Calculated properties

Task: estimate the PET-OMat-S (machine-learned potential) result for monoclinic Ni$_{3}$PdSi$_{4}$ (Pm) ((001) in-plane biaxial strain of +1.5%).
Answer: mean atomic volume 13.0 A^3/atom

Q: What does GGA-PBEsol give for Ba2HfZrO6 (P4/mmm)?
A: The wavenumber of the lowest-lying optical phonon at the Brillouin zone centre (negative if imaginary) is 84.85 1/cm.

Task: estimate the DFT-LDA result for ZB AsIn (remark: without LO-TO splitting).
Answer: highest optical phonon frequency at Γ 215 1/cm
As measured, it has a highest zone-centre phonon of 214.8 cm⁻¹.

Task: estimate the LAK result for orthorhombic Bi$_{2}$FeO$_{6}$Ti (Amm2).
Answer: largest single-site spin moment (m$_{max}$) 3.622 μ_B

Task: estimate the GGA-PBEsol result for AgCu3O2 (R-3m) (remark: doubtful).
Answer: lattice parameter a 5.604 Å and c-axis length 9.113 Å

Q: What does SevenNet-0 (machine-learned potential) give for orthorhombic ordered PtGe$_{0.5}$Si$_{0.5}$ (Pmc2$_{1}$) ((001) in-plane biaxial strain of +2%)?
A: The strain energy is 4.001 meV per atom and the mean biaxial stress (tension positive) is 1.904 GPa.

Task: estimate the MACE-MPA-0 (machine-learned potential) result for cubic perovskite PbSnO3 (Pm-3m) (at 2.5 GPa).
Answer: mean atomic volume 13.8 A^3/atom
Measurements on PbSnO3 (Fd-3m) at ambient pressure find a volume of 15.39 Å³/atom (diffraction).

Q: What does r2SCAN meta-GGA give for orthorhombic ordered Si$_{0.5}$Sn$_{0.5}$ (Amm2)?
A: The lattice parameter a is 5.438 Å, the b-axis lattice constant is 10.32 Å, the c-axis length is 6.266 Å, the D$_{calc}$ is 5.544 g/cm³, the ⟨d$_{NN}$⟩ is 2.624 Å and the minimum distance from Sn to any other atom is 2.675 Å.

Task: estimate the r2SCAN meta-GGA result for hexagonal ClH$_{2}$Y (P6/mmm).
Answer: m$_{e}$* 0.65 m₀

Task: estimate the GGA-PBE result for K2Si3C (R32).
Answer: ΔE$_{f}$ 0.45 eV/atom

Task: estimate the GGA-PBEsol result for tetragonal Ba$_{2}$O$_{6}$PbZr (P4/mmm) (remark: doubtful).
Answer: reciprocal of the direction-averaged inverse hole effective mass 0.842 m₀

Task: estimate the PBE+D3(BJ) result for ScSe (P-3m1) (+1% biaxial strain in the (0001) plane).
Answer: lattice strain Δd/d$_{0}$ of the (0001) planes -0.759 %

Q: What does PET-MAD-S 1.6 (machine-learned potential) give for InGaTe2 (I222) (-4.5% biaxial strain in the (001) plane)?
A: The wavenumber of the lowest-lying optical phonon at the Brillouin zone centre (negative if imaginary) is -41.53 1/cm.

Task: estimate the GGA-PBE result for orthorhombic O$_{5}$VW (Pmn2$_{1}$) (ferromagnetic configuration) (remark: doubtful).
Answer: average DOS within approximately ±0.4 eV of the Fermi level 0.164 states/eV per atom and spin polarization P close to the Fermi level 49.34 %

Task: estimate the GGA-PBEsol result for Zr3N4 (I-43d).
Answer: D$_{calc}$ 5.027 g/cm³, ⟨d$_{NN}$⟩ 2.063 Å, lattice parameter a 7.581 Å and mean distance d$_{avg}$ of the 4 nearest atoms from the Zr site 2.063 Å
Measurements on Zr3N4 (cubic (c-Zr3N4), I-43d) find a density of 7.15 g/cm³.

Q: What does GGA-PBE give for monoclinic ordered AlTa$_{0.5}$Nb$_{0.5}$O$_{4}$ (Cm) ((010) in-plane biaxial strain of +2%)?
A: The mean atomic volume is 12.4 A^3/atom.

Q: What does r²SCAN+D3(BJ) give for MgGeN2 (P3m1) (+1.6% uniaxial strain along [0001])?
A: The mean atomic volume is 12.0 A^3/atom.

Q: What does PET-OMAD-S (machine-learned potential) give for Mo4Te3 (R-3m) (+1.6% biaxial strain in the (0001) plane)?
A: The strain energy is 6.210 meV per atom and the mean biaxial stress (tension positive) is 3.323 GPa.

Task: estimate the GGA-PBE result for cubic NiO (Fm-3m) ((001) in-plane biaxial strain of +2.4%) (remark: not the ground state; doubtful).
Answer: mean atomic volume 9.3 A^3/atom
Measurements on unstrained NiO (Fm-3m) find a volume of 9.08 Å³/atom (diffraction).

Q: What does optB86b-vdW give for trigonal HgSe$_{3}$Sn$_{2}$ (P-3m1) (remark: doubtful: it includes the strain energy of another functional's geometry)?
A: The ΔE$_{f}$ is -0.25 eV/atom.

Task: estimate the PET-OMat-S (machine-learned potential) result for pyrite-type Se$_{2}$Zn (-3% [110] uniaxial strain).
Answer: strain energy 4.354 meV per atom and longitudinal stress in uniaxial tension (+) or compression (−) -2.224 GPa

Task: estimate the DFT-LDA result for tetragonal ordered In$_{0.25}$Al$_{0.75}$Sb (P-4m2) (lattice fixed to that of GaAl$_{3}$Sb$_{4}$).
Answer: C33 89.05 GPa and C44 35.62 GPa

Task: estimate the GGA-PBEsol result for rhombohedral ordered Ga$_{0.5}$Al$_{1.5}$O$_{3}$ (R-3) (ordered R-3 structure with 12% unlike-atom pairs) (remark: doubtful: it includes the strain energy of another functional's geometry).
Answer: ΔE$_{f}$ -2.80 eV/atom

Q: What does PET-OMAD-S (machine-learned potential) give for CsPbClI2 (Pmmm)?
A: The shear modulus (VRH average) is 4.37 GPa, the Hill Young's modulus E$_{H}$ is 12.06 GPa, the Poisson's ratio ν$_{H}$ in the Hill approximation is 0.379, the polycrystalline longitudinal sound velocity is 2.125 km s⁻¹, the shear sound speed (polycrystalline) is 0.938 km s⁻¹ and the Debye temperature from elastic wave velocities is 90.65 K.